| Crystal | Symmetry | System | measured | Theory | Remark | Result |
|---|---|---|---|---|---|---|
| SrMg2N2 | P-3m1 | - | - | hybrid DFT (HSE06) | - | calculated smallest direct gap 2.91 eV; calculated Eg (with SOC) 2.90 eV |
| VSc3O6 | R-3 | - | - | r2SCAN+rVV10 | the magnetic order is undecided | net magnetic moment μ 0.20 μB per atom |
| ordered Ga0.5Al0.5P | P-4m2 | - | - | HSE06 with spin-orbit coupling where it matters, averaged at 300 K, over all directions | - | avg. mh* at the HSE06 level 0.59 mₑ |
| GaAlSe3 | Cc | - | - | DFT (r2SCAN) | - | volume per atom 25.2 Å³ per atom |
| Hf2CuGe4 | Cmcm | (171) surface | - | DFT (r2SCAN) | - | electron work function 4.50 eV |
| Pt2Gd5Sb | I4/mcm | - | - | DFT (r2SCAN) | - | density ρ 10.13 g/cc; E_hull (compound itself excluded from the hull) 8 meV per atom; atomisation energy per atom 5.29 eV/atom; D(EF) 0.87 per eV per atom |
| Pm3NaSe4 | Pm-3m | - | - | r2SCAN+rVV10 | 4f levels left out | calculated band-gap energy 0.00 eV |
| WSn3Ag8Te4S8 | Cm | (001) surface plane | - | r2SCAN+rVV10 | - | surface energy per unit area 0.44 J m⁻² |
| beta-Cu2BaS2 | - | - | Cu2BaS2 (Pnma): volume 19.51 Å³/atom (diffraction) | r2SCAN+rVV10 | - | volume per atom 18.8 Å³ per atom |
| PdAs2 | Pa-3 | - | - | r2SCAN+rVV10 | - | net magnetic moment μ 0.00 μB per atom |
| BiLuSrBaO6 | P2_1 | - | - | DFT (r2SCAN) | - | net magnetic moment μ 0.00 μB per atom |
| Mg2SrSb2 | P-3m1 | temperature: 300 | - | Boltzmann equation in r2SCAN | - | κl,avg (300 K, phonon BTE, r2SCAN) 7.55 W/mK; lattice contribution to the thermal conductivity along the least conducting axis at room temperature, calculated by solving the BTE with the r²SCAN functional 7.05 W/mK; r2SCAN Boltzmann-transport lattice thermal conductivity anisotropy (highest/lowest direction) at room temperature 1.11; average phonon linewidth-to-frequency ratio at room temperature from the Boltzmann transport equation with r2SCAN 0.94 %; ratio of coherence conductivity κc to total lattice thermal conductivity κL at room temperature (BTE with the r2SCAN functional) 0.97 % |
| HfGeTe4 | Cmc2_1 | - | - | HSE06+D3 | - | heat of formation -0.57 eV/atom |
| Lu5Si3N | P6_3/mcm | (11-22) surface plane | - | DFT (r2SCAN) | - | electron work function 3.46 eV |
| thortveitite-type Cd2As2O7 | C2/m | (110) surface | - | r2SCAN+rVV10 | about 0.5 eV more on a face of like energy | EA (semi-local DFT) 4.71 eV; ionization energy (IE) calculated with a semilocal XC functional 7.22 eV |
| IrZrAs | Pnma | - | - | DFT (r2SCAN) | - | net magnetic moment μ 0.00 μB per atom |
| SnCd2As4 | Pnma | - | - | hybrid DFT (HSE06) | - | calculated smallest direct gap 0.76 eV |
| Sn8Cd7Cu16BaS32 | I-42m | - | - | r2SCANh | - | density ρ 4.72 g/cc; E_hull (compound itself excluded from the hull) 22 meV per atom |
| Ga3SiCN3 | Pm | - | - | r2SCANh | - | heat of formation -0.62 eV/atom |
| InNi2Er2 | P4/mbm | - | - | DFT (r2SCAN) | - | K0 94 GPa |
| InZr3N | Cmcm | - | - | DFT (r2SCAN) | - | elongation of the Wulff polyhedron 1.02; flatness of the equilibrium crystal habit 1.071; dominant facet family's share of the equilibrium crystal shape (ECS) area 27 %; area-weighted mean surface energy from the Wulff construction 1.78 J m⁻²; E_form (5 nm NP) -0.799 eV/atom; sphericity (Wulff construction) 0.95 |
| TiSnB2O6 | R-3 | - | - | DFT (r2SCAN) | - | density ρ 4.24 g/cc; E_hull (compound itself excluded from the hull) 60 meV per atom; atomisation energy per atom 6.21 eV/atom |
| Cr2BaO4 | Pmmn | - | - | hybrid DFT (HSE06) | - | calculated band-gap energy 3.75 eV |
| Cu7Sb | P2_1/m | - | - | DFT (r2SCAN) | - | K0 130 GPa |